Computed values

| Crystal | Space group | Case | Theory | Remark | Result | experiment |
|---|---|---|---|---|---|---|
| Pb2HgSe3 | Immm | - | MACE-MPA-0 (machine-learned potential) | - | formation energy -0.38 eV/atom | - |
| Al7P2NSb4 | R3m | - | DFT (r2SCAN) | - | formation energy -0.26 eV/atom | - |
| CSi3 | P-4m2 | - | DFT (LDA) | - | density of states within about 0.2 eV of the Fermi level 0.118 states/eV per atom | - |
| BePb3S4 | R-3m | - | BEEF-vdW | doubtful: it includes the strain energy of another functional's geometry | formation energy -0.44 eV/atom | - |
| K2AgAuTe2 | C2/m | - | DSH | - | theoretical band gap 3.03 eV | - |
| Mn3Ir2PdNi6 | Pmm2 | - | DFT-PBEsol | - | theoretical band gap 0.00 eV | - |
| MgGa2GeN4 | Amm2 | - | DFT-PBEsol | doubtful: it relaxed to a cell whose proportions differ from the given one's by over 8% | energy relative to the I-42m order 109.8 meV/atom | - |
| MgGaSbS | R3m | - | hybrid DFT (HSE06) | - | theoretical band gap 1.50 eV | - |
| 4H hexagonal silver | - | +2% uniaxial deformation along [11-20] | OFR2 | - | volume 16.9 Å³/atom | unstrained Ag (P63/mmc): volume 18.04 Å³/atom (diffraction) |
| Sr2CoN2O8 | C2/m | pressurized to 4 GPa | DFT-PBEsol | - | largest spin moment on one atom 0.919 μB | - |
| zinc germanium arsenide | Aem2 | - | DFT (r2SCAN) | - | energy relative to the I-42d order 27.99 meV/atom | - |
| Ba5BiPO2 | Cm | - | HSEsol | - | onset of strong absorption (10 per μm) 2.244 eV; reflectance at 589 nm 30.34 %; refractive index at 589 nm 3.429; extinction coefficient at 589 nm 0.268; refractive index at 193 nm 1.347; extinction coefficient at 193 nm 1.294 | - |
| Mg5ZrTa3 | C2/m | C2/m order with 43% unlike pairs | DFT-PBEsol | - | formation energy 0.15 eV/atom | - |
| Al2NbVO8 | Pmma | (001) plane strained biaxially by +1.2% | PET-MAD-S 1.6 (machine-learned potential) | - | volume 11.6 Å³/atom | - |
| Ta2Ag2C | R-3m | - | hybrid DFT (HSE06) | - | theoretical band gap 0.00 eV | - |
| Ba3Ni2O6 | I4/mmm | (100) plane strained biaxially by -2.4% | DFT-PBEsol | doubtful: two programs disagree under PBEsol | energy relative to the unstrained cell 7.359 meV/atom | - |
| calcium iridate | P6322 | ε_biax = +1.5% in the (0001) plane, all other strains zero | HISS | - | density of states within about 0.2 eV of the Fermi level 0.384 states/eV per atom; energy relative to the unstrained cell 4.479 meV/atom; mean in-plane stress, positive in tension 3.402 GPa | - |
| Cr6AlSi | P4/mmm | - | DFT-PBEsol | doubtful | density of states within about 0.2 eV of the Fermi level 0.710 states/eV per atom; spin polarisation near the Fermi level -13.03 %; shear modulus (Hill average) 106.5 GPa; Young's modulus (Hill average) 266.6 GPa; elastic constant C11 313.0 GPa; elastic constant C12 79.77 GPa | - |
| scheelite-type calcium molybdate | I41/a | pressurized to 8 GPa | hybrid DFT (HSE06) | - | lattice constant a 5.122 Å; lattice constant c 11.06 Å; density 4.578 g/cm³; mean distance to the nearest neighbour 1.862 Å; shortest distance from O to its first shell of neighbours 1.759 Å; longest distance from O to its first shell of neighbours 1.759 Å | CaMoO4 (powellite, I41/a) at ambient pressure: density 4.23 g/cm³ (specific gravity of mineral); CaMoO4 (scheelite type, I41/a) at ambient pressure: a = 5.223, c = 11.43 Å |
| Ta3W2Mo3 | Imm2 | - | AM05 | - | density of states within about 0.2 eV of the Fermi level 0.532 states/eV per atom | - |
| K2PtI3Br | Amm2 | - | DFT-PBEsol | - | electron effective mass 0.55 m_e | - |
| Ag2HgSiOTe3 | Cm | - | MVS | - | theoretical band gap 1.32 eV | - |
| Pb3Se4 | C2/m | - | DFT (LDA) | - | theoretical band gap 0.00 eV | - |
| Rb2AgHoF6 | I4/m | on the lattice of Rb2NaHoF6 | DFT-PBEsol | - | largest spin moment on one atom 3.819 μB | - |